Within r²SCAN+rVV10, SnZn$_2$Hf (P4/mmm) is found to have a bulk modulus of 110 GPa. GdSeI (Pmmn) was studied in PBEsol ΔSCF, scaled to measurement, where its estimated energy of Ce³⁺'s lowest 4f-5d absorption equals 3.06 eV. RhInO$_3$ (P2$_1$/c) was studied in DFT-HSE06, where its computed band gap equals 2.88 eV. Pt$_6$TiY (P4/mmm) was studied in DFT-r2SCAN, where its density equals 16.84 g/cm³, its energy above competing phases equals -3 meV/atom, its cohesive energy equals 6.34 eV/atom and its states at Fermi level equals 0.42 per eV per atom.